r2SCAN+U+rVV10 run on Cs4Mn3Cl10 (I4/mmm) finished: volume = 28.4 Å³ per atom
r2SCAN0 run on monoclinic hafnium oxide finished: volume = 11.4 Å³ per atom [experiment: volume 11.53 Å³/atom (diffraction)]
r2SCAN+rVV10 run on tetragonal Hg3TeI4 (I-4m2, tetragonal) finished: volume = 39.4 Å³ per atom
DFT-r2SCAN run on FeAl35As36 (P-3m1), no spin finished: volume = 17.9 Å³ per atom
r2SCANh run on Ag16ZnB15Se32 (I-4) finished: volume = 19.3 Å³ per atom
DFT-r2SCAN run on tetragonal Ca4Mg3 (I4/mmm, tetragonal) finished: volume = 33.0 Å³ per atom
r2SCAN+rVV10 run on LaSbO4 (P21/c) finished: volume = 14.6 Å³ per atom
r2SCAN+rVV10 run on B1 lanthanum monoselenide finished: volume = 28.1 Å³ per atom [experiment: volume 27.82 Å³/atom (diffraction)]
DFT-r2SCAN run on Ti6Pt7Al16 (Fm-3m) finished: volume = 15.5 Å³ per atom
DFT-r2SCAN run on hexagonal NaPd6As4 (P-6m2, hexagonal) finished: volume = 16.6 Å³ per atom
r2SCAN+rVV10 run on Cd2SiO4 (Pnma) finished: volume = 15.2 Å³ per atom
DFT-HSE06 run on CuZn2InS4 (I-4) finished: volume = 20.7 Å³ per atom